{"formula": "Al3InSe8", "sg": "Cm", "xc": "r2SCAN+D3(BJ)", "E_f [eV per atom]": -0.67}
{"formula": "TiTa3Si2", "sg": "#42", "xc": "PET-OMat-S (machine-learned potential)", "remark": "without LO-TO splitting", "maximum zone-center phonon frequency (no LO-TO splitting) [1/cm]": 423}
{"formula": "HfZr3O8", "sg": "P2/m", "xc": "DFT (PBEsol)", "remark": "doubtful", "m_e* [m0]": 0.82}
{"formula": "CuSnSbTe", "sg": "#160", "xc": "HSE06 hybrid DFT", "mean atomic volume [Å^3/atom]": 30.2}
{"formula": "TaNi6Ga", "sg": "#123", "xc": "DFT (PBEsol)", "mean atomic volume [Å^3/atom]": 11.4}
{"formula": "carbon disulphide (CS2)", "sg": "#64", "case": "at a pressure of 1.5 GPa", "xc": "r2SCAN+D3(BJ)", "minimum optical phonon frequency ω_min at the Γ point (imaginary modes negative) [1/cm]": 56.14}
{"formula": "Ta2Zr4C3", "sg": "P3m1", "xc": "DFT-LDA", "remark": "doubtful: it includes the strain energy of another functional's geometry", "E_f [eV per atom]": -0.60}
{"formula": "TaWMo2S8", "sg": "#156", "xc": "HISS", "N(E) within ~0.4 eV of E_F [states/eV per atom]": 0.147}
{"formula": "K2ZnO2", "sg": "I4/mmm", "xc": "mBJ", "m_e* [m0]": 0.90}
{"formula": "RbRhSe2", "sg": "#160", "xc": "GW (G0W0@r2SCAN)", "calculated smallest direct gap [eV]": 1.706}
{"formula": "BaSrMgSb2", "sg": "#36", "xc": "MACE-MPA-0 (machine-learned potential)", "E_f [eV per atom]": -0.94}
{"formula": "BaPtGa", "sg": "#187", "xc": "DFT (PBEsol)", "N(E) within ~0.2 eV of E_F [states/eV per atom]": 0.721, "average electron speed at the Fermi level [10⁵ m/s]": 4.459, "VRH shear modulus G [GPa]": 11.86, "Young's modulus (Voigt–Reuss–Hill average) [GPa]": 33.43, "stiffness matrix element C11 [GPa]": 100.5, "stiffness matrix element C12 [GPa]": 85.42}
{"formula": "TaMnIrAl", "sg": "#216", "case": "uniaxial strain ε = +1.5% along [111]", "xc": "BLYP", "remark": "without LO-TO splitting", "maximum zone-center phonon frequency (no LO-TO splitting) [1/cm]": 292}
{"formula": "WCo3Al2", "sg": "#123", "case": "-1.5% biaxial strain parallel to (001)", "xc": "EAM (force field)", "remark": "doubtful: it relaxed to a cell whose proportions differ from the given one's by over 8%", "mean atomic volume [Å^3/atom]": 13.9}
{"formula": "HfTiMnCo", "sg": "#99", "xc": "HSE06 hybrid DFT", "minimum optical phonon frequency ω_min at the Γ point (imaginary modes negative) [1/cm]": 122.6}
{"formula": "AuInBi", "sg": "#186", "xc": "r2SCAN meta-GGA", "minimum optical phonon frequency ω_min at the Γ point (imaginary modes negative) [1/cm]": 21.68}
{"formula": "ordered Mg0.25Zn0.75O", "sg": "#115", "case": "+3% biaxial strain parallel to (001)", "xc": "DFT-LDA", "calculated smallest direct gap [eV]": 1.104, "observed": "Mg0.25Zn0.75O (alloy, P63mc): band gap 3.83 eV (film, optical absorption)"}
{"formula": "MoRuIrSi3", "sg": "#25", "xc": "DFT (PBEsol)", "calculated energy gap [eV]": 0.00}
{"formula": "CaB2GeO6", "sg": "#148", "xc": "DFT (PBEsol)", "mean atomic volume [Å^3/atom]": 10.0}
{"formula": "TiAgAl2", "sg": "#99", "xc": "PET-OMat-S (machine-learned potential)", "stiffness matrix element C44 [GPa]": 38.64, "Poisson's ratio (Voigt–Reuss–Hill average)": 0.370, "v_L (polycrystal) [km s⁻¹]": 5.157, "transverse sound velocity v_t of the polycrystalline aggregate [km s⁻¹]": 2.342, "Debye temperature derived from elastic moduli [K]": 307.8}
{"formula": "LiAgP2", "sg": "C2/m", "xc": "HSE06 hybrid DFT", "mean bond length between the Ag site and its 2 nearest neighbours [Å]": 2.434}
{"formula": "BaSrSn2N4", "sg": "I-4", "case": "+1% uniaxial strain along [110], other dimensions held", "xc": "DFT (PBEsol)", "E_strain [meV/atom]": 0.785, "uniaxial tensile stress (negative in compression) [GPa]": 1.438}
{"formula": "TiPt5", "sg": "#65", "xc": "HISS", "mean atomic volume [Å^3/atom]": 14.9}
{"formula": "CdZn2STe2", "sg": "#119", "case": "uniaxial strain ε = -1.5% along [001]", "xc": "MACE-MPA-0 (machine-learned potential)", "minimum optical phonon frequency ω_min at the Γ point (imaginary modes negative) [1/cm]": 35.66}